| formula | space group | case | theory | calculated min. direct gap [eV] | observed |
|---|---|---|---|---|---|
| scheelite-type strontium molybdate | - | +4.5% (100) biaxial strain, out-of-plane dimension fixed | AM05 | 3.761 | - |
| PtSBr2 | P21/m | +1% biaxial strain in the (100) plane | HISS | 2.577 | - |
| rhombohedral Ba3Lu4O9 | #146 | - | r²SCAN0 | 6.061 | band gap = 5.64 eV (powder, diffuse reflectance) |
| Ga2AlN3 | P3m1 | - | DFT-HSE06 | 3.636 | Ga2AlN3 (alloy, P63mc): band gap = 4.09 eV (film, photoluminescence peak) |